Simulation summary

1. VO [I-4m2, tetragonal]: r2SCAN (remark: doubtful) atomic volume 11.7 Å^3/atom [observed: VO (Fm-3m): volume 8.74 Å³/atom (diffraction)]
2. Ta3Mo5 [Imm2, orthorhombic], under 2 GPa: HSE06 atomic volume 16.1 Å^3/atom
3. ZrSi2 [P6222]: r2SCAN+SOC atomic volume 16.6 Å^3/atom [observed: ZrSi2 (Cmcm): volume 16.71 Å³/atom (diffraction)]
4. AgSbTe2 [Amm2, orthorhombic]: HSE06 atomic volume 27.9 Å^3/atom [observed: AgSbTe2 (P4/mmm): volume 27.91 Å³/atom (293 K, diffraction)]
5. BSeS [P-1, triclinic]: PET-MAD-S 1.6+D3(BJ) (machine-learned potential) atomic volume 23.6 Å^3/atom
6. Mn2FeCoC4 [I-4, tetragonal]: PBEsol atomic volume 9.5 Å^3/atom
7. HfFeRhIn [F-43m]: PBEsol atomic volume 15.4 Å^3/atom
8. InB3AsSb3 [Amm2, orthorhombic]: r2SCAN atomic volume 20.8 Å^3/atom